Within r2SCAN+U, triclinic vanadium(III) oxyfluoride (P-1) is found to have an average volume per atom of 10.8 Å3/atom. Within r2SCAN+U, Mo3ReO12 (P31m) is found to have an average volume per atom of 14.9 Å3/atom. Zr3O (P6322) was studied in r²SCAN, where its average volume per atom equals 18.0 Å3/atom. As measured, Zr3O (R-3c) has a volume of 17.83 Å³/atom (diffraction). Within r²SCAN, tetragonal Mn<sub>3</sub>CoP (P4mm) is found to have an average volume per atom of 17.3 Å3/atom. Within r²SCAN, NbSiTe (P4/nmm) is found to have an average volume per atom of 21.7 Å3/atom. Within r2SCAN+rVV10, tetragonal SnTeO<sub>4</sub> (I4/mcm) is found to have an average volume per atom of 11.9 Å3/atom. orthorhombic Zn<sub>2</sub>O (Cmc2<sub>1</sub>) was studied in r²SCAN, where its average volume per atom equals 13.1 Å3/atom. Within GGA-PBEsol, hexagonal Tm<sub>2</sub>Te (P6<sub>3</sub>/mmc) is found to have an average volume per atom of 28.8 Å3/atom.